At the r2SCAN+D3(BJ) level, a (111) slab of LiAu3 (space group Pm-3m, cubic) (t_film = 4.6 Å) (remark: doubtful) shows a DOS within ~0.2 eV of EF of 0.249 states/eV per atom.
At the vdW-DF-cx level, a (100) slab of CoRhV2Ge2 (space group Pmn21, orthorhombic) (t_film = 7.4 Å) (remark: doubtful: it includes the strain energy of another functional's geometry) shows a surface energy γ of 2.29 J m-2.
At the PET-OMat-S (machine-learned potential) level, AgCuNi2Y4Mg2 (space group Amm2, orthorhombic) shows a bulk modulus K of 62 GPa.
According to rSCAN, ordered Na0.5Li0.5MgVO4 (space group Amm2, orthorhombic) (remark: doubtful: it includes the strain energy of another functional's geometry) has an E_form of -2.71 eV/atom.
According to PBE, GaSc5N6 (space group P-3m1, trigonal) has a computed largest energy gap near the Fermi level of 0.277 eV and a computed HOMO-LUMO energy gap ΔEHL of 0.277 eV.
According to PET-OMAD-S (machine-learned potential), ordered Zn0.5Cd0.5Se (space group P-4m2, tetragonal) has an ω_max(Γ) of the simulation cell of 201.3 cm⁻¹ and an E_mix (ref. CdSe and ZnSe, both F-43m) of 12.05 meV atom⁻¹.
According to PBE, Hf2CuLiSe5 (space group Cmcm, orthorhombic) has a computed band-gap energy of 0.49 eV.
At the vdW-DF-C09 level, a (110) slab of MgAgAs-type SnAuLu (t_film = 11.8 Å) (remark: doubtful: it includes the strain energy of another functional's geometry) shows a surface energy γ of 1.65 J m-2.
At the PBEsol level, ordered In0.4Ga0.6Sb (space group Cm, monoclinic) shows a computed HOMO-LUMO energy gap ΔEHL of 0.000 eV.
At the PBE+D3(BJ) level, a neutral Se vacancy (next to 3 Ta) in TaMoSe4 (space group P-6m2) (24-atom cell) shows an average displacement of first-nearest-neighbor atoms away from the defect site of -0.106 Å and a greatest distance moved by any host atom of 0.136 Å.
According to MACE-MPA-0+D3(BJ) (machine-learned potential), ScInO3 (space group R32) has a bulk modulus K of 166 GPa.
At the LDA level, a (100) slab of ordered Ga0.6Al0.4As (space group Imm2, orthorhombic) (t_film = 4.1 Å) shows an E_vac − E_CBM of 3.73 eV.
At the r2SCAN level, a (100) slab of Ni2LuGe2 (space group I4/mmm, tetragonal) (t_film = 8.1 Å) shows a surface energy γ of 1.65 J m-2.
According to PBE, Li4I3Cl (space group Pm-3m) has a ρ_calc of 3.673 g/cc, an avg. NN distance rNN of 2.927 Å, a lattice parameter a of 5.855 Å, an average distance from Cl to its 6 nearest neighbors of 2.927 Å and an average distance from I to its 6 nearest neighbors of 2.927 Å.
At the HSE06@PBE level, a (100) slab of Bi2Se3 (space group Pnma, orthorhombic) (t_film = 5.8 Å) shows an ionization potential of 5.75 eV.
According to LDA, rhombohedral Sb2Se3 (space group R-3m, rhombohedral) has a mean atomic volume of 25.6 Å³ per atom. In the lab, Sb2Se3 (Pnma) shows a volume of 26.92 Å³/atom (diffraction).
According to PBE, a (10-10) slab of LuTe (space group P63/mmc, hexagonal) (t_film = 10.4 Å) has a DOS within ~0.2 eV of EF of 0.550 states/eV per atom.
At the PET-OMat-S+D3(BJ) (machine-learned potential) level, a free-standing 2D crystal of BiSb7Te12 (space group R3m, rhombohedral) (2 ML) shows a cleavage energy of 0.39 J m-2.
According to LDA, a (0001) slab of hexagonal GeO2 (t_film = 7.5 Å) has an ionization potential of 8.47 eV.
According to PBE, NaH (space group Fm-3m) has a mean atomic volume of 14.1 Å³ per atom. When NaH (Fm-3m) is measured, the volume is 14.53 Å³/atom (diffraction).
According to PET-OMat-S+D3(BJ) (machine-learned potential), a sheet of ScSbSe2Te (space group R3m) (1 layer) has an E_form of -0.77 eV/atom.
According to MACE-MPA-0+D3(BJ) (machine-learned potential), TiZr2HfSO7 (space group C2, monoclinic) has an E_form of -3.13 eV/atom.
At the PBEsol level, IrCo3 (space group Cmmm) shows a lattice parameter a of 5.064 Å, a cell parameter along the b axis of 7.076 Å and a c-axis length of 2.562 Å.
According to r2SCAN, fcc Cu has a DOS within ~0.4 eV of EF of 0.274 states/eV per atom.
According to PBEsol, SnCuCo (space group P63/mmc, hexagonal) has an E_form of 0.11 eV/atom.
At the LDA level, a (001) slab of RhRu2 (space group C2/c, monoclinic) (t_film = 6.4 Å) shows an electron work function of 5.42 eV.
According to PBE+rVV10L, Zn5Ni5CdCa (space group P3m1, trigonal) (remark: doubtful: it includes the strain energy of another functional's geometry) has an E_mix (ref. Ca2Ni5Zn5 and Cd2Ni5Zn5, both P-3m1) of 1.548 meV atom⁻¹.
According to PBEsol, ordered Sc0.8In0.2N (space group Immm, orthorhombic) has an electron effective mass m* of 0.29 m₀.
At the AM05 level, W2C (space group Pbcn) shows a DOS within ~0.4 eV of EF of 0.466 states/eV per atom.
At the PBEsol level, a zinc dopant on an aluminum site in Al2YN3 (space group Cmc21, orthorhombic) (25% Zn-doped) shows a net spin magnetic moment per cell of 0.934 μB and a maximum site-projected spin moment of 0.174 μB.
According to optB88-vdW, the (110) surface of ScAuGe (space group F-43m) (4.4 Å film) has a computed minimum direct band gap of 0.481 eV.
According to LDA, a (110) slab of NiPtGeSi (space group P4mm, tetragonal) (t_film = 7.0 Å) has a DOS within ~0.2 eV of EF of 0.323 states/eV per atom.